DFT results

LiBaCaCuO4 in Pmm2, 2 + 2 superlattice
functional: BEEF-vdW
directional harmonic mean hole mass ⟨1/m$_h$*⟩⁻¹: 1.150 m0

SrCaPd$_4$Al$_2$ in P2$_1$/m, No. 11, (2+2) SL
functional: MACE-MPA-0 (machine-learned potential)
mean atomic volume: 21.6 Å³/atom

VSe$_2$H, sheet, parallel bilayer, Se-on-V stacking
functional: DFT-LDA
bilayer binding energy: 0.211 J m-2

TaMoIrRh in Pmmm, No. 47
functional: GGA-PBEsol
mean atomic volume: 14.9 Å³/atom

WIr$_2$Ga in P4/mmm, No. 123
functional: BLYP
remark: doubtful: it includes the strain energy of another functional's geometry
ΔE$_f$: -0.24 eV/atom

Hg$_3$ZnS$_2$Te$_2$ in P3m1, No. 156
functional: MACE-MPA-0+D3(BJ) (machine-learned potential)
mean atomic volume: 28.9 Å³/atom

GeIBr in P-3m1, No. 164, (4+4) SL
functional: r2SCAN+rVV10
mean atomic volume: 32.3 Å³/atom

La$_2$ZrTiSiGe in P222, No. 16, (2+2) SL
functional: BEEF-vdW
near-Fermi-level density of states (DOS, window half-width ≈ 0.4 eV): 1.271 states/eV per atom

sphalerite-type CdSe
functional: BLYP
mean atomic volume: 31.6 Å³/atom
experiment: CdSe (P63mc): volume = 28.05 Å³/atom (diffraction)

PbSeS in P2$_1$2$_1$2, No. 18, (2+2) SL
functional: r²SCAN
strong-absorption edge at α = 10 × 10⁴ cm⁻¹: 1.364 eV
spectral reflectance at 589 nm: 29.52 %
refractive index at 589 nm: 3.208
Im(ñ) at 589 nm: 0.708
refractive index at 193 nm: 1.446
Im(ñ) at 193 nm: 1.822

BaSrTi$_2$O$_6$ in Pmm2, No. 25, (2+2) SL
functional: DFT-LDA
remark: doubtful
directional harmonic mean hole mass ⟨1/m$_h$*⟩⁻¹: 1.233 m0

ZrS in P6$_3$/mmc, No. 194
functional: OFR2
near-Fermi-level density of states (DOS, window half-width ≈ 0.4 eV): 0.405 states/eV per atom

Sr$_2$AgHgBi$_2$ in P3m1, No. 156, (2+2) SL
functional: GGA-PBEsol
K$_0$: 36 GPa

MnSeS in P3m1, No. 156, (1+1) SL
functional: r2SCAN+rVV10
ΔE$_f$: -0.77 eV/atom

AgCuAuBr$_4$ in I-4, No. 82
functional: WC
near-Fermi-level density of states (DOS, window half-width ≈ 0.4 eV): 0.759 states/eV per atom

ScInTe2 in P-3m1, 1 + 1 superlattice
functional: PET-OMat-S (machine-learned potential)
mean atomic volume: 31.7 Å³/atom

LaYNi$_2$Au in Pmma, No. 51, (2+2) SL
functional: r²SCAN
near-Fermi-level density of states (DOS, window half-width ≈ 0.4 eV): 0.718 states/eV per atom

CoCuF$_4$ in Cmmm, No. 65, (1+1) SL
functional: HSE
maximum atom-resolved spin moment: 2.790 Bohr magnetons

Sr$_2$SiGeO$_6$ in P4/mmm, No. 123, (1+1) SL
functional: GGA-PBEsol
directional harmonic mean hole mass ⟨1/m$_h$*⟩⁻¹: 0.899 m0
Voigt–Reuss–Hill shear modulus: 141.7 GPa
E$_{Hill}$: 343.5 GPa
optical transition energy (median): 10.18 eV
VRH Poisson's ratio: 0.212
polycrystalline longitudinal sound velocity: 8.080 km s⁻¹

Mg$_4$RhNiAuAg in R3m, No. 160, (1+1) SL
functional: r²SCAN
mean atomic volume: 15.9 Å³/atom

BaAuP in I-4m2, No. 119
functional: optPBE-vdW
near-Fermi-level density of states (DOS, window half-width ≈ 0.4 eV): 0.271 states/eV per atom

Ru6Al5Ge in Cmmm
functional: MACE-MPA-0 (machine-learned potential)
K$_0$: 202 GPa

TaWCo$_8$Cu$_2$ in P-4m2, No. 115, (1+1) SL
functional: PET-OMat-S (machine-learned potential)
ΔE$_f$: 0.02 eV/atom

ZnGa2Se2S2 in Cmm2, 1 + 1 superlattice
functional: HLE17
conduction-band effective mass: 0.23 m0

TaTeS3 in Ama2
functional: TASK
calculated electronic band gap: 0.00 eV

USi$_2$ in I4$_1$/amd, No. 141
functional: GGA-PBEsol
elastic modulus C$_{33}$: 258.4 GPa
elastic modulus C$_{44}$: 91.15 GPa
VRH Poisson's ratio: 0.275
polycrystalline longitudinal sound velocity: 5.227 km s⁻¹
transverse elastic wave velocity in the polycrystal: 2.912 km s⁻¹
Debye temperature derived from elastic moduli: 373.5 K

B$_2$AsP in P-4m2, No. 115, (4+4) SL
functional: GGA-PBEsol
calculated electronic band gap: 0.65 eV

ordered In$_{0.5}$Ga$_{0.5}$As in P3m1, No. 156, (1+1) SL
functional: MACE-MPA-0+D3(BJ) (machine-learned potential)
Voigt–Reuss–Hill shear modulus: 24.68 GPa
E$_{Hill}$: 64.87 GPa
VRH Poisson's ratio: 0.314
empirically estimated Vickers hardness: 3.727 GPa
polycrystalline longitudinal sound velocity: 4.124 km s⁻¹
transverse elastic wave velocity in the polycrystal: 2.147 km s⁻¹

SrNi$_2$GaSi in P4/nmm, No. 129
functional: SevenNet-0 (machine-learned potential)
Voigt–Reuss–Hill shear modulus: 24.25 GPa
E$_{Hill}$: 66.29 GPa
elastic modulus C$_{11}$: 123.9 GPa
elastic modulus C$_{12}$: 56.45 GPa
elastic modulus C$_{13}$: 70.38 GPa
elastic modulus C$_{33}$: 103.2 GPa

Mg2TiVIr2Zn2 in Pmn21, 2 + 2 superlattice
functional: r²SCAN
average distance between V and its 8 nearest neighbours: 2.643 Å

Hf3Zr3CN in P3, 1 + 1 superlattice
functional: HSE
calculated electronic band gap: 0.00 eV

ZrNbGa in P4/nmm, No. 129
functional: SG4
spectral reflectance at 589 nm: 49.18 %
refractive index at 589 nm: 3.330
Im(ñ) at 589 nm: 2.731
refractive index at 193 nm: 1.809
Im(ñ) at 193 nm: 1.919